Computed values

r²SCANh gives rock-salt barium selenide (Fm3̄m, #225) a lattice constant a of 6.644 Å. As measured, BaSe (Fm-3m) has a = 6.6 Å.
HSEsol gives hexagonal Sc₅Pb₃ (P6₃/mcm, #193) a formation energy of -0.63 eV per atom. Experimentally, it has a formation enthalpy of -490 kJ/mol, or -0.635 eV per atom (give or take 0.03, by direct synthesis calorimetry).
HSE predicts that NaCl-type thorium mononitride has a formation energy of -1.65 eV per atom. When it is measured, the formation enthalpy is -391.2 kJ/mol, or -2.027 eV/atom (298 K).
vdW-DF-cx gives hexagonal ScOs₂ (P6₃/mmc, #194) a volume of 16.4 Å³ per atom.
HSE predicts that orthorhombic Fe₇C₃ (Pnma, #62) (remark: it relaxed far from the starting structure) has a formation energy of 0.34 eV per atom.
PBE0 predicts that tetragonal Na₂MnGe₂Se₆ (I4/mcm, #140) has a lattice constant a of 8.045 Å and a lattice constant c of 19.154 Å. In the lab, Na2MnGe2Se6 (I4/mcm) shows a = 7.772, c = 19.077 Å (153 K, diffraction).
r²SCAN+D3 predicts that triclinic tungsten oxytetrafluoride (WOF₄) (P1̄, #2) (remark: D3 may have made this false) has a volume of 14.0 Å³ per atom. In experiments on WOF4 (C2/m), the volume is 14.86 Å³/atom (diffraction).
r²SCAN predicts that lanthanum zirconate pyrochlore has a volume of 14.4 Å³ per atom. As measured, it has a volume of 14.35 Å³/atom (diffraction).